First-principles data

Compound	Symmetry	System	Method	Result	expt.
α-InCl	P213	-	DFT-PBE	formation energy -0.87 eV per atom	formation enthalpy = -186 kJ/mol (298 K)
ThSi2-type BaGe2	-	-	PBE0	cell length a 4.807 Å; cell length c 14.612 Å	a = 4.755, c = 14.731 Å (diffraction)
V6O13	C2/m, no. 12	-	vdW-DF2	net magnetization 0.21 μ_B/atom	-
Gd2CuO4	I4/mmm	-	r2SCANh	site-resolved spin magnetic moment of Gd 6.87 μ_B; site-resolved spin magnetic moment of Cu 0.61 μ_B	-
AlN	F-43m	-	r2SCANh	TO phonon frequency at Γ 670 cm⁻¹	zone-centre TO phonon = 655 cm⁻¹ (zincblende)
CeWO4Cl	Pc, no. 7	r2SCAN+U relaxed structure	r2SCAN+U with independent particles and HSE06's gap, where absorption reaches 1 per μm	theoretical optical band gap 3.14 eV	-
L21 Pd2HfAl	-	-	r2SCAN0	formation energy -0.98 eV per atom	-
α-Li2IrO3	C2/m, no. 12	-	vdW-DF3-opt2	volume 9.1 Å3/atom	-